First-principles data

Compound, Space group, Method, Cell parameter a [Å], Cell parameter along the b axis [Å], Unit-cell edge length c [Å], Theoretical density [g/cm^3], ⟨dNN⟩ [Å], Closest atom–atom distance [Å], experiment
C54 titanium disilicide, "Fddd, #70", PBEsol, 4.768, 8.192, 8.508, 4.158, 2.526, 2.520, "a = 4.8, b = 8.268, c = 8.552 Å (diffraction, on the paper's own axes), density 4.13 g/cm³ (orthorhombic, X-ray density)"